{"formula": "Al1 Co1 (11-20) surface", "sg": "P-6m2", "case": "6.8-Å-thick slab", "xc": "PBE", "total magnetic moment per atom [Bohr magnetons per atom]": 0.39}
{"formula": "VS", "sg": "Pnma", "xc": "SevenNet-0 (machine-learned potential)", "ΔH_f [eV per atom]": -0.92, "experimental value": "VS (phase not stated): formation enthalpy -45 kcal/mol (298 K)"}
{"formula": "Nb3 O8 Ta1", "sg": "Cmmm", "case": "neutral Nb monovacancy (site 1 of 2), relative to the pure elements, supercell of 24 atoms", "xc": "PBE", "remark": "doubtful: it includes the strain energy of another functional's geometry", "formation energy [eV]": 1.21}
{"formula": "S2 W1", "sg": "P63/mmc", "case": "nanosheet, thickness of 5 layers", "xc": "HSE06@PBE", "electron affinity [eV]": 3.77, "experimental value": "S2 W1 (R3m): electron affinity 3.62 eV (film, 1 layer, inverse photoemission with UPS)"}
{"formula": "Ca1 Cd1 Mg1 O3", "sg": "C2/m", "xc": "PBEsol", "electron effective mass [mₑ]": 0.32}
{"formula": "Zn3CdCl6Br2", "sg": "P3m1", "xc": "PBE+D3(BJ)", "m_h* (harmonic average over directions) [mₑ]": 0.899, "modulus of rigidity (Hill average) [GPa]": 10.15, "VRH-averaged elastic modulus E [GPa]": 26.48, "single-crystal elastic constant C11 [GPa]": 62.27, "single-crystal elastic constant C12 [GPa]": 29.72, "single-crystal elastic constant C13 [GPa]": 8.30}
{"formula": "S2 Se2 Sn1 Ta1", "sg": "P3m1", "case": "Cl incorporated on the Se sublattice (next to 3 Ta), doped with 5.56% chlorine", "xc": "PBE+D3(BJ)", "density of states within about 0.4 eV of the Fermi energy [states/eV per atom]": 0.233}
{"formula": "Al4 Cu1 Ru1", "sg": "I422", "case": "neutral Al monovacancy, relative to the pure elements, supercell of 24 atoms", "xc": "vdW-DF-cx", "remark": "doubtful: it includes the strain energy of another functional's geometry", "formation energy [eV]": 1.89}
{"formula": "O6 V2 Zn1", "sg": "C2", "case": "Hf incorporated on the vanadium sublattice, 1 of 8 replaced", "xc": "PBE", "length of lattice vector a [Å]": 10.35, "unit cell dimension b [Å]": 3.681, "length of lattice vector c [Å]": 6.960, "⟨d_NN⟩ (dopant site, 2-fold coordination) [Å]": 1.943, "ΔV/V (per-atom volumes) [%]": 2.879}
{"formula": "Al5P2As3", "sg": "R3m", "xc": "r2SCAN", "ΔH_f [eV per atom]": -0.67}
{"formula": "InGaN2", "sg": "Cm", "xc": "PBE", "calculated largest spacing between adjacent energy levels near the Fermi level [eV]": 0.372, "calculated occupied-unoccupied gap [eV]": 0.372, "experimental value": "In0.5Ga0.5N (alloy, wurtzite, P63mc): band gap 1.75 eV (film, 295 K, optical absorption)"}
{"formula": "Al4 As3 P1", "sg": "P-43m", "case": "neutral Al-on-P antisite, periodic cell with 64 atoms", "xc": "PBE", "net magnetic moment of the simulation cell (spin only) [μ_B]": 2, "maximum local spin moment [μ_B]": 0.183}
{"formula": "rock-salt NiO", "case": "neutral Li interstitial defect, periodic cell with 32 atoms", "xc": "PBEsol", "remark": "doubtful", "largest displacement of a host atom [Å]": 0.264}
{"formula": "MoAs2", "sg": "C2/m", "xc": "PBEsol", "volume per atom [Å³ per atom]": 16.6, "experimental value": "MoAs2 (C2): volume 16.77 Å³/atom (diffraction)"}
{"formula": "Mn1 O4 Ta1", "sg": "C2/m", "xc": "PBE", "density [g/cm^3]": 6.328, "mean nearest-neighbor separation [Å]": 1.894, "length of lattice vector a [Å]": 13.20, "unit cell dimension b [Å]": 3.858, "length of lattice vector c [Å]": 6.550, "β (conventional cell) [deg]": 109.3}
{"formula": "Br3 Cl3 Rb2 Sn1", "sg": "Fmm2", "xc": "r2SCAN+D3(BJ)-ATM", "electron effective mass [mₑ]": 0.41}
{"formula": "Ga2 Pd3 Pt3", "sg": "Fmmm", "xc": "PBE", "average distance from Pd to its 12 nearest neighbors [Å]": 2.780}
{"formula": "TeSe5", "sg": "P1", "xc": "PBEsol", "length of lattice vector a [Å]": 4.076, "unit cell dimension b [Å]": 6.631, "length of lattice vector c [Å]": 6.650}
{"formula": "Al10 Mo1 W1", "sg": "P312", "case": "Sn incorporated on the Al sublattice (site 3 of 5), 1 of 30 replaced", "xc": "PBE", "density of states within about 0.4 eV of the Fermi energy [states/eV per atom]": 0.205}
{"formula": "Pb1 Tl1", "case": "(11-20) slab, ~10 Å thick ({110} of the parent cubic lattice), outermost Pb replaced by Sn", "xc": "LDA", "density of states within about 0.2 eV of the Fermi energy [states/eV per atom]": 0.442}
{"formula": "Al3 As1 Ga3 Sb5", "sg": "P1", "case": "neutral Al monovacancy (site 3 of 3), relative to the pure elements, supercell of 24 atoms", "xc": "PBE+D3(BJ)", "remark": "doubtful: it includes the strain energy of another functional's geometry", "formation energy [eV]": 1.52}
{"formula": "Ag1 As1 Fe1 (001) surface", "sg": "P4/nmm", "case": "18.0-Å-thick slab", "xc": "PBEsol", "remark": "doubtful", "workfunction [eV]": 3.65}
{"formula": "Cd1 O3 Sn1 (001) surface", "sg": "C2/m", "case": "14.4-Å-thick slab", "xc": "PBEsol", "electron affinity [eV]": 6.47}
{"formula": "Mo1 Se4 Te4 W3", "sg": "P3m1", "case": "P incorporated on the Se sublattice (site 3 of 4), 1 of 12 replaced", "xc": "PBE+D3(BJ)", "energy of substitution [eV]": 0.91}
{"formula": "GeSi3", "sg": "P3m1", "case": "Ga substituting for Si (site 9 of 9), 11.1% Ga", "xc": "PBE", "calculated occupied-unoccupied gap [eV]": 0.000}
{"formula": "Hf1 O8 Si1 Zr2", "sg": "I-4", "case": "neutral native O interstitial, periodic cell with 24 atoms", "xc": "PBEsol", "largest displacement of a host atom [Å]": 0.432}
{"formula": "Zn2Sc3GaO8", "sg": "R-3m", "xc": "PBEsol", "remark": "doubtful: it includes the strain energy of another functional's geometry", "enthalpy of mixing ΔH_mix from the Fd-3m end members ZnGa2O4 and ZnSc2O4 [meV per atom]": 24.89}
{"formula": "cassiterite (SnO2)", "xc": "TPSS", "remark": "doubtful: it includes the strain energy of another functional's geometry", "ΔH_f [eV per atom]": -1.81, "experimental value": "formation enthalpy -576.9 kJ/mol (rutile)"}
{"formula": "Zn2SeS", "sg": "P-4m2", "xc": "Stillinger-Weber (force field)", "largest normal-mode wavenumber at the simulation cell's Brillouin-zone center [cm⁻¹]": 440.7, "enthalpy of mixing ΔH_mix from the F-43m end members ZnS and ZnSe [meV per atom]": 10.14}
{"formula": "C4 Mo2 Si1 Ti1", "sg": "P3m1", "case": "Ta incorporated on the Mo sublattice (site 4 of 4), doped with 25% tantalum", "xc": "PBEsol", "density of states within about 0.4 eV of the Fermi energy [states/eV per atom]": 0.476}
{"formula": "1T-TiSe2", "case": "nanosheet, thickness of 4 layers", "xc": "LDA", "cleavage energy E_cl [J m-2]": 0.33}
{"formula": "AlGa3N4", "case": "sheet", "xc": "PBE", "mean nearest-neighbor separation [Å]": 1.830, "distance between the outermost atomic planes [Å]": 0.000, "length of lattice vector a [Å]": 6.385, "average distance from Al to its 3 nearest neighbors [Å]": 1.808, "average distance from Ga to its 3 nearest neighbors [Å]": 1.855}